First-principles data

Cs8H3S (space group R-3m) | r2SCAN meta-GGA | mean atomic volume: 57.8 A^3/atom
tetragonal CuGa2AsTe2 (space group I-4m2) | r²SCAN+rVV10 | mean atomic volume: 25.4 A^3/atom
tetragonal CrNbO4 (space group P-421m) | r2SCAN meta-GGA | E_form: -2.71 eV atom⁻¹
monoclinic Cd6Si2As5I5 (space group C2), Sb replacing Si (Sb_Si) | the study of a defect in HSE06 (with r²SCAN+rVV10's lattice and size correction) | ionisation energy of the Sb donor (E_CBM − ED) from HSE06: 0.46 eV | acceptor transition level of the defect above the valence band maximum (HSE06): 1.68 eV | deepest defect level from the nearest band edge (HSE06): 0.46 eV
orthorhombic BaSrBiInS5 (space group Cmc21) | r²SCAN+rVV10 | E_form: -1.49 eV atom⁻¹
orthorhombic Ca2RuO4 (space group Pbca) | a search for hops corrected in HSE06 (with a learned potential, which alone relaxed some or all structures) | copper interstitial migration energy along the most favorable pathway (HSE06): 0.3 eV
triclinic BAs3O6 (space group P-1) | HSEsol | mean atomic volume: 16.3 A^3/atom
tetragonal Ba4Zn4Ge19 (space group I-42m), (101) facet | r2SCAN meta-GGA | E_vac − E_VBM: 3.99 eV
triclinic Cu3GaAl10O18 (space group P1) | r2SCAN meta-GGA | E_form: -2.79 eV atom⁻¹
HfTe3 (space group P21/m) | r²SCAN+D4 | bulk modulus K: 31 GPa [experiment: bulk modulus 45.3 GPa (295 K, high-pressure synchrotron powder diffraction)]
orthorhombic Lu2MnMo2O12 (space group Pbcn) | r2SCAN meta-GGA | mean atomic volume: 19.1 A^3/atom
Mn2Ni3Si (space group P63/mmc), (11-20) surface | r2SCAN meta-GGA | electron work function: 4.14 eV
rhombohedral Y3InAs2Te2 (space group R-3m) | r2SCAN meta-GGA | bulk modulus K: 45 GPa
monoclinic Ti15TeO32 (space group Pm) | r²SCANh | mean atomic volume: 11.6 A^3/atom
monoclinic NaCa2YTe4 (space group P2/m) | the study of doping limits (r²SCAN+rVV10, against HSE06's band edges) | p-type doping limit above the VBM: 0.52 eV | n-type Fermi-level pinning position below the conduction band edge: -0.37 eV
rhombohedral Bi2Hf4N3 (space group R-3m) | r2SCAN meta-GGA | magnetic moment: 0.00 Bohr magnetons per atom
cubic Ni2GaSi (space group Fm-3m) | r2SCAN meta-GGA | elastic shear modulus: 40.5 GPa | Young's modulus (Y): 113 GPa
Al5Si18C20PN4 (space group Pm), (010) surface | r2SCAN meta-GGA (remark: may be polar) | surface formation energy: 2.99 J/m^2
tetragonal AgZn2AlTe4 (space group I-42m) | r2SCAN meta-GGA | elastic shear modulus: 21 GPa | Young's modulus (Y): 56 GPa
λ-Ta2O5 (space group Pbam) | r2SCAN meta-GGA | magnetic moment: 0.00 Bohr magnetons per atom
monoclinic MgAl2TeSe3 (space group Cm), (11-1) facet, against: water | band alignment (HSE06, as a correction to r²SCAN+rVV10) | lower of the HER and OER driving forces at pH 7 for the most stable facet (HSE06): 0.09 eV
BaHgTe2 (space group I4/mcm) | r²SCAN+rVV10 | ρ: 7.46 g/cm^3 | energy relative to competing phases: 20 meV/atom | cohesive energy of the solid: 3.12 eV atom⁻¹
YTa4C5 (space group I4/m) | r2SCAN meta-GGA | elastic shear modulus: 205 GPa | Young's modulus (Y): 498 GPa
rhombohedral Sc4C2SCl (space group R-3m) | r2SCAN meta-GGA | bulk modulus K: 108 GPa